Br1 Cl2 Cs3 (Immm), -1.2% uniaxial strain along [100] by GGA-PBEsol => static dielectric constant κ 6.0
ordered W0.5Mo0.5N (Pmm2) by r²SCAN => lattice parameter a 2.860 Å, length of lattice vector b 2.873 Å, lattice parameter c 4.964 Å, crystallographic density Dx 12.53 g/cm^3, average nearest-neighbor distance 2.171 Å, minimum first-shell coordination distance d_min of N 2.152 Å
As1 Sc1 (F-43m) by MACE-MPA-0 (machine-learned potential) => cell volume per atom 29.1 Å^3/atom; vs observed: As1 Sc1 (Fm-3m): volume 20.39 Å³/atom (diffraction)
SnGeN2 (R-3m) by GGA-PBE => cell volume per atom 12.7 Å^3/atom
InNbS4 (I-4) by r2SCAN+D3(BJ) => conduction-band effective mass 0.57 m0
Al1 La1 O3 (P3m1) by MACE-MPA-0 (machine-learned potential) => cell volume per atom 12.8 Å^3/atom; vs observed: Al1 La1 O3 (Pm-3m): volume 11.08 Å³/atom (diffraction)
Hf1 S1 Se3 Sn1 (P3m1), +2% biaxial strain in the (0001) plane, other dimensions held by PBE+D3(BJ) => calculated minimum direct band gap 1.159 eV
Ag4 Au3 In5 (Cm), -2.25% biaxial strain in the (010) plane by optB88-vdW => cell volume per atom 20.6 Å^3/atom